First-principles data

PBEsol predicts that NiCu4Al2 (Cm) has a volume of 11.9 Å³/atom.
HSE06 predicts that S<sub>6</sub>Sn<sub>5</sub> (C2/m) has a volume of 26.8 Å³/atom.
HSE06 gives antipolar orthorhombic HfO<sub>2</sub> a volume of 11.1 Å³/atom. Experiment gives HfO2 (Pbca) a volume of 11.04 Å³/atom (diffraction).
PET-OMat-S (machine-learned potential) gives GaIn<sub>2</sub>Zr<sub>5</sub> (I4/mcm) a volume of 21.9 Å³/atom.
PBEsol gives In3AlGaP2As3 (Pm) a volume of 24.9 Å³/atom.
PET-MAD-S 1.6 (machine-learned potential) gives CGe<sub>5</sub>SiSn (Cm) a volume of 20.5 Å³/atom.
PBEsol gives ordered ZnSi0.5Ge0.5As2 (Ama2) a volume of 22.0 Å³/atom.
PBEsol predicts that Cd<sub>2</sub>P<sub>4</sub>Sr<sub>3</sub> (C2/m) has a volume of 23.9 Å³/atom.
r2SCAN gives Cd<sub>2</sub>SeTe (P4/nmm) a volume of 25.7 Å³/atom.
HSE06 predicts that BrCs<sub>2</sub>F<sub>2</sub>I<sub>3</sub>Ru (Fmm2) has a volume of 39.7 Å³/atom.
r2SCAN predicts that Cd<sub>4</sub>LaSr<sub>3</sub> (P4/mmm) has a volume of 32.2 Å³/atom.
r2SCAN gives FeNbP (Pnma) a volume of 12.6 Å³/atom.
PET-OMat-S (machine-learned potential) gives Al<sub>10</sub>NiPtTi<sub>2</sub> (I4/mmm) a volume of 16.1 Å³/atom.
OFR2 predicts that L12 SnNi3 (Pm-3m) has a volume of 12.4 Å³/atom. Experiment gives it a volume of 13.03 Å³/atom (diffraction).
r2SCAN gives Ag<sub>2</sub>Ba<sub>4</sub>N (P2<sub>1</sub>/m) a volume of 40.1 Å³/atom.
PBEsol predicts that Co<sub>6</sub>Nb<sub>5</sub>Ti (Immm) has a volume of 13.4 Å³/atom.